First-principles data

At the PET-OMat-S (machine-learned potential) level, L12 Ni3Ge (-0.8% uniaxial deformation along [111]) (remark: without LO-TO splitting) shows an ω_max(Γ) of 291 1/cm.
According to EAM (force field), orthorhombic CoCu5 (Cmmm, No. 65) (using the PdCu5 cell parameters) (remark: without LO-TO splitting) has an ω_max(Γ) of 252 1/cm.
At the HSE06 hybrid DFT level, RbAgPbF6 (P312) (remark: without LO-TO splitting) shows an ω_max(Γ) of 514 1/cm.
At the DFT (PBEsol) level, rhombohedral LaBiGa2O6 (R3, No. 146) (remark: without LO-TO splitting) shows an ω_max(Γ) of 685 1/cm.
According to PET-OMat-S+D3(BJ) (machine-learned potential), triclinic CuAlCOCl4 (P-1, No. 2) (+1% [100] uniaxial strain, lateral dimensions fixed) (remark: without LO-TO splitting) has an ω_max(Γ) of 2123 1/cm.
At the PET-OMat-S (machine-learned potential) level, tetragonal ordered GeSe0.5Te0.5 (I-42d, No. 122) (remark: without LO-TO splitting) shows an ω_max(Γ) of 159 1/cm.
At the rev-vdW-DF2 level, rhombohedral HfS2 (R-3m, No. 166) (remark: without LO-TO splitting) shows an ω_max(Γ) of 325 1/cm. Experiment gives HfS2 (P-3m1) a highest zone-centre phonon of 336 cm⁻¹ (single crystal, Raman scattering).
At the HSE06 hybrid DFT level, orthorhombic MgCuAl (Imma, No. 74) (pressurized to 20 GPa) (remark: without LO-TO splitting) shows an ω_max(Γ) of 552 1/cm.
According to PET-OMAD-S (machine-learned potential), tetragonal MgNi2Al (P4/mmm, No. 123) (remark: without LO-TO splitting) has an ω_max(Γ) of 357 1/cm.
At the PET-MAD-S 1.6 (machine-learned potential) level, tetragonal ordered Ir3Si0.5Ge0.5 (I-42m, No. 121) (+1.5% uniaxial deformation along [001]) (remark: without LO-TO splitting) shows an ω_max(Γ) of 364 1/cm.
According to PET-OMAD-S (machine-learned potential), tetragonal Mg2Pt4Zn2B (I4/mmm, No. 139) (remark: without LO-TO splitting) has an ω_max(Γ) of 674 1/cm.
At the Stillinger-Weber (force field) level, CdHg3Te4 (I-42m) (+6.75% shear strain between [001] and [110]) (remark: without LO-TO splitting) shows an ω_max(Γ) of 187 1/cm.